DFT results

With PBE+D3(BJ), we obtain for VOF3 (P21/c) (-1.5% biaxial strain in the (010) plane) an energy relative to the unstrained structure of 1.461 meV per atom and an average in-plane stress (tensile positive) of -0.671 GPa.
Calculations on ordered W0.25Mo0.75N (Imm2) (uniaxial strain ε = -3.6% along [001]) with DFT-LDA (remark: doubtful) yield an energy relative to the unstrained structure of 24.27 meV per atom.
With DFT (PBEsol), we obtain for AlNb2O8Sc (C222) (remark: doubtful) a hole effective mass mh* harmonically averaged over directions of 3.609 m_0.
With Stillinger-Weber (force field), we obtain for Cd2ZnS2Se (Imm2) (-2.4% uniaxial strain along [010]) an atomic volume of 23.8 Å^3/atom.
With MACE-MPA-0+D3(BJ) (machine-learned potential), we obtain for RbScHf2O6 (Amm2) a ΔHf of -3.32 eV per atom.
With DFT (PBEsol), we obtain for AlLa2O6Y (C2/m) a hole effective mass mh* harmonically averaged over directions of 1.341 m_0.
With r2SCAN meta-GGA, we obtain for Al6BaHfNi4 (P6/mmm) (remark: doubtful: it includes the strain energy of another functional's geometry) a ΔHf of -0.36 eV per atom.
With HSE06@PBE, we obtain for ordered Hf0.5Zr0.5O2 (P2_1) a calculated energy gap of 5.64 eV.
With PET-MAD-S 1.6 (machine-learned potential), we obtain for Hf3TiAl2C2 (P-6m2) a modulus of rigidity (Hill average) of 113.2 GPa, an isotropic Young's modulus in the Voigt–Reuss–Hill (VRH) scheme of 264.4 GPa, a highest Gamma-point phonon wavenumber of the calculated cell of 621.5 cm^-1, a total-energy difference E − E(ordered P3m1) of -0.342 meV per atom, an isotropic Poisson ratio (VRH) of 0.168 and a longitudinal wave velocity of the polycrystalline aggregate of 5.706 km/s.
Calculations on CaHgMg2O4 (R3m) with PBE+D3(BJ) yield an electron band mass of 0.36 m_0.
With DFT (PBEsol), we obtain for ordered Sn0.2Si0.8C (P3m1) (uniaxial strain ε = +1% along [0001]) a calculated energy gap of 0.81 eV.
With DFT (PBE), we obtain for BrMn2P (R-3m) a ΔHf of -0.35 eV per atom.
Calculations on Si4Ta3Zr (Pmm2) with r2SCAN meta-GGA (remark: doubtful: it includes the strain energy of another functional's geometry) yield a ΔHf of -0.28 eV per atom.
With MACE-MPA-0 (machine-learned potential), we obtain for ordered HfMo0.5W0.5Si4 (C222) an atomic volume of 14.8 Å^3/atom.
Calculations on Ag (Fm-3m) with r2SCAN meta-GGA yield an atomic volume of 17.3 Å^3/atom. In the lab, Ag (Fm-3m) shows a volume of 16.87 Å³/atom (diffraction).
Calculations on ClCsCuI (P4/mmm) with r2SCAN meta-GGA yield a calculated energy gap of 0.86 eV.
With DFT (PBEsol), we obtain for Ga5InN6 (P31m) (-1% (10-10) biaxial strain) an atomic volume of 11.8 Å^3/atom.
With DFT-LDA, we obtain for GeHgMn2Ni4 (R-3m) a ΔHf of -0.03 eV per atom.
Calculations on ordered In0.5Ga0.5S0.5Se0.5 (P-6m2) with optB88-vdW yield a hole effective mass mh* harmonically averaged over directions of 0.339 m_0.
Calculations on Na2Au4CdS4 (Ibam) with vdW-DF-cx yield a hole effective mass mh* harmonically averaged over directions of 0.945 m_0.
Calculations on C3Ge3Si5Sn (Cm) with GFN1-xTB (tight binding) yield an electronic density of states near the Fermi level (within about 0.4 eV) of 0.184 states/eV per atom.
Calculations on PdPtSe2Te2 (Pm) with DFT (PBEsol) yield a ΔHf of -0.38 eV per atom.
Calculations on CGeSi2 (P-4m2) with r2SCAN meta-GGA yield an atomic volume of 15.1 Å^3/atom.
Calculations on cubic NTa with PBE+SOC (remark: doubtful) yield a mean Fermi speed of 9.417 10⁵ m/s.